Simulation summary

compound	space group	system	theory	computed band-gap energy [eV]	experimental value
SrYCuSeS2	Cmcm	-	GW (G0W0 from r2SCAN)	2.57	-
K6OCl3	R-3c	-	r2SCAN+rVV10	0.65	-
ordered Cs1.5Li0.5UTe3	C2/m	-	HSE06	1.51	-
V1.75Mn0.25O5	Pmmn	random alloy	HSE06	2.75	-
Na3Ca2ZrO6	C2/m	-	HSE06	0.11	-
Cs2RbNiCl6	Fm-3m	-	HSE06	0.57	-
(O2)FeF6	P-1	-	r2SCAN+rVV10	1.17	-
Cu2ScGaO4	P-3m1	-	GW (G0W0 from r2SCAN)	2.55	-
Co2FeO4	P4_122	-	HSE06	2.66	-
Rb3AgZn2F9	P-3m1	-	HSE06	1.19	-
Cu2Al2TeSe3	C2	-	GW (G0W0 from r2SCAN)	2.25	-
K6OBr3	R-3c	-	HSE06	0.73	-
Cu2HgSiTe2Se2	C2	-	GW (G0W0 from HSE06)	1.04	-
RuSe2	Pa-3	-	GW (G0W0 from r2SCAN)	0.75	band gap = 0.9 eV
MnSc7Cl12	R-3	-	HSE06	0.15	-
Rb2Cu2TiS4	P4_2/mcm	on the r2SCAN structure	G0W0 from PBE	3.07	band gap = 2.19 eV (optical absorption)
Cu2SiS3	Cmc21	-	GW (G0W0 from r2SCAN)	2.48	Cu2SiS3 (phase not stated): band gap = 2.56 eV
BaCuF6	R-3m	-	HSE06	0.99	-
FeRh2S4	Fd-3m	-	HSE06	1.50	-
PbY2IrO8	Cmmm	-	HSE06	0.80	-
MnRuO4	I4_1md	-	r2SCAN+U	0.23	-
KPdF6	R-3m	-	HSE06	0.99	-
Mn0.5Mg0.5Se	P6_3mc	random solid solution	HSE06	3.37	-
laurite (RuS2)	-	on the r2SCAN structure	evGW0	1.19	band gap = 1.4 eV (laurite, approximate value)
Ba4NBr3	Pmn2_1	-	HSE06	0.96	-
GeAs4Te7	P-3m1	-	GW (G0W0 from r2SCAN)	0.47	-
InGeIrO6	P-31c	-	HSE06	0.95	-
K2CrNpSe4	P2/m	-	HSE06	0.34	-
CuGaSeS	Cc	-	GW (G0W0 from r2SCAN)	1.74	CuGaSeS (I-42d): optical gap = 1.92 eV (temperature not clearly stated, probably 77 K, absorption)
Tl2PbNp3O12	R-3m	-	HSE06	2.10	-
BaLa2	I4/mmm	-	r²SCAN	0.00	-
SrLaMgNbO6	I-4	-	GW (G0W0 from r2SCAN)	5.59	-